## Ga5P2As3 [R3m]
PET-MAD-S 1.6 (machine-learned potential) results
cell volume per atom: 21.8 Å³ per atom

## Br₅K₂P [No. 107]
SevenNet-l3i5 (machine-learned potential) results
cell volume per atom: 35.6 Å³ per atom

## BaSrI2Cl2 [R3m]
r2SCAN+D3(BJ)-ATM results
cell volume per atom: 38.1 Å³ per atom

## strontium ruthenium oxide (SrRu₂O₆) [No. 162]
SevenNet-l3i5 (machine-learned potential) results
cell volume per atom: 14.1 Å³ per atom

## lanthanum aluminum indium oxide (La₂AlInO₆) [No. 14]
r2SCAN meta-GGA results
cell volume per atom: 12.5 Å³ per atom

## chalcopyrite N₂SnZn, +2% uniaxial strain parallel to [001]
PET-MAD-S 1.6 (machine-learned potential) results
cell volume per atom: 13.5 Å³ per atom

## HfZrPd₃Ag intermetallic [No. 44]
AM05 results
cell volume per atom: 16.9 Å³ per atom

## ClCsO₂ [No. 63]
AM05 results
cell volume per atom: 24.5 Å³ per atom

## titanium molybdenum tantalum silicide (TiMo₂TaSi₄) [No. 25], -3% uniaxial strain parallel to [010]
MS1 results
cell volume per atom: 14.7 Å³ per atom

## WMoO6 [R3m], at 6 GPa
DFT (PBEsol) results
cell volume per atom: 13.5 Å³ per atom

## SrPb3S4 [R-3m], +1% uniaxial strain along [1-100]
r2SCAN+rVV10 results
cell volume per atom: 26.7 Å³ per atom

## Al₃Ga₂P₂Sb₃ [No. 160], at p = 1.5 GPa
HSE12s results
cell volume per atom: 24.9 Å³ per atom

## Sr2La2Ag2Se5S [C2/m]
DFT (PBEsol) results
cell volume per atom: 26.4 Å³ per atom

## scandium carbide (Sc₃C₂) [No. 164], at p = 10 GPa
MACE-MPA-0 (machine-learned potential) results
remark: doubtful: it relaxed to a cell whose proportions differ from the given one's by over 8%
cell volume per atom: 14.4 Å³ per atom

## ScPtPd₂ intermetallic [No. 123]
r2SCAN meta-GGA results
cell volume per atom: 15.7 Å³ per atom

## SeSnSrTe [No. 25]
HSE06 hybrid DFT results
cell volume per atom: 33.6 Å³ per atom

## Mg₂Sc₂Ag₃Zn intermetallic [No. 115]
DFT-LDA results
cell volume per atom: 17.2 Å³ per atom

## V10CrMo [C2/m]
DFT (PBEsol) results
remark: doubtful: it relaxed to a cell whose proportions differ from the given one's by over 8%
cell volume per atom: 13.0 Å³ per atom

## cadmium zinc sulfide (CdZnS₂) [No. 160]
Stillinger-Weber (force field) results
cell volume per atom: 22.1 Å³ per atom

## ZrRh₂Ni intermetallic [No. 123]
r2SCAN+rVV10 results
cell volume per atom: 14.3 Å³ per atom

## Ag₂HgSSiTe₃ [No. 8]
HSEsol+SOC results
cell volume per atom: 28.2 Å³ per atom

## KAgZn3O4 [Cm]
r2SCAN meta-GGA results
cell volume per atom: 13.5 Å³ per atom

## sodium beryllium phosphide (NaBeP) [No. 194]
MS2 results
cell volume per atom: 16.9 Å³ per atom

## gallium scandium aluminum nitride (GaSc₂Al₂N₅) [No. 5]
PET-MAD-S 1.6 (machine-learned potential) results
cell volume per atom: 12.1 Å³ per atom

## Ca3AlO [Pm-3m]
r2SCAN meta-GGA results
cell volume per atom: 22.5 Å³ per atom

## sodium gallium arsenide (NaGaAs) [No. 12], at p = 1.5 GPa
r2SCAN meta-GGA results
cell volume per atom: 22.3 Å³ per atom

## In2Ga3As5 [Imm2]
r2SCAN meta-GGA results
cell volume per atom: 24.9 Å³ per atom

## cerium cobalt germanide (CeCoGe₃) [No. 107], -0.5% uniaxial strain parallel to [100]
r2SCAN meta-GGA results
cell volume per atom: 17.8 Å³ per atom
measured: unstrained CeCoGe3 (I4mm): volume 18.34 Å³/atom (diffraction)

## Ba2HgCu [R3m]
MACE-MPA-0 (machine-learned potential) results
cell volume per atom: 42.4 Å³ per atom

## Sr₂Ag₆Al₃Ga intermetallic [No. 187]
r2SCAN meta-GGA results
cell volume per atom: 20.7 Å³ per atom

## barium lead titanium oxide (BaPbTi₂O₆) [No. 99]
OFR2 results
cell volume per atom: 12.5 Å³ per atom

## beta-AgMgSb, under biaxial strain of +0.75% in the (100) plane
r2SCAN meta-GGA results
cell volume per atom: 22.4 Å³ per atom
measured: unstrained AgMgSb (I-4c2): volume 22.27 Å³/atom (diffraction)